First-principles data

Formula  Symmetry  System  Functional  Remark  Volume [Å³/atom]  lab value
FeP  I41md  -  r²SCAN  doubtful  12  FeP (Pna21): volume = 11.65 Å³/atom (diffraction)
TaWMo₂  #12  -  SevenNet-0 (machine-learned potential)  -  17  -
SiSn  #166  -  r²SCAN  -  27  -
SrAl₄S₇  #15  +2% uniaxial strain along [010]  PET-MAD-S 1.6 (machine-learned potential)  -  25  -
WCo  #123  -  r²SCAN  -  13  -
Rh₅Ir  #123  -  MS-PBEl  -  14  -
ZnWO₄  #88  -  HISS  -  11  ZnWO4 (P2/c): volume = 11.07 Å³/atom (293 K, diffraction)
SnO2  P42/nmc  -  SevenNet-0 (machine-learned potential)  -  12  SnO2 (P42/mnm): volume = 11.97 Å³/atom (diffraction)
Cd₃Zn₂Se₂Te₃  #44  +2% biaxial strain in the (010) plane  Stillinger-Weber (force field)  -  30  -
InAl3As4  Pmm2  -  GGA-PBEsol  -  24  -
ScMnNiRh  #47  -  HSE  -  15  -
TiIrRhPt  #47  -  GGA-PBEsol  -  14  -
zinc-blende CdTe  -  at 3 GPa  GGA-PBEsol  -  32  CdTe (F-43m) at ambient pressure: volume = 34.01 Å³/atom (diffraction)
In₃GaSe₂S₂  #160  +2% biaxial strain in the (0001) plane  r²SCAN+D3(BJ)-ATM  -  28  -
In₆NP₄As  #146  -1% biaxial strain in the (0001) plane  r²SCAN  -  24  -
Ag₃PS₄  #215  +1% biaxial strain in the (111) plane  HSE  -  22  unstrained Ag3PS4 (Pmn21): volume = 21.32 Å³/atom (diffraction)
Y₆InAgZn₄  #139  -  r²SCAN  -  24  -
SrZnSi  #194  -  HSE12s  -  24  -
LiTaO3  Pm-3m  -  revTPSS  -  12  LiTaO3 (R3c): volume = 10.56 Å³/atom (diffraction)
Zn2SiO4  I-42d  -  r²SCAN  -  11  Zn2SiO4 (R-3): volume = 12.52 Å³/atom (diffraction)
CdSe  Fm-3m  -  PET-MAD-S 1.6 (machine-learned potential)  -  23  CdSe (P63mc): volume = 28.05 Å³/atom (diffraction)
ScGaAl₂N₄  #156  -  r²SCAN  -  12  -
Mg₂HgBN₃  #194  -  PET-OMat-S (machine-learned potential)  -  14  -
Hf6Mo2WPd3  Cmmm  -  vdW-DF3-opt2  -  18  -
RbKP₂F₈  #5  -  BEEF-vdW  -  19  -
TiAs₂S₆  #146  +1.5% biaxial strain in the (0001) plane  HSE06+D3  -  25  -
Ru₂N  #58  -  r²SCAN+SOC  -  11  -
LaSF  P-6m2  -  vdW-DF2  -  21  LaSF (P4/nmm): volume = 18.96 Å³/atom (diffraction)
KNa2Au3SbP  R3m  -  GGA-PBEsol  -  24  -
SrZrP₂O₈  #147  -  HSE  -  14  -
AgPt  #129  4 + 4 superlattice  HSE  -  16  -
Ti₄NbMo₃C₄  #160  -  PET-MAD-S 1.6 (machine-learned potential)  -  13  -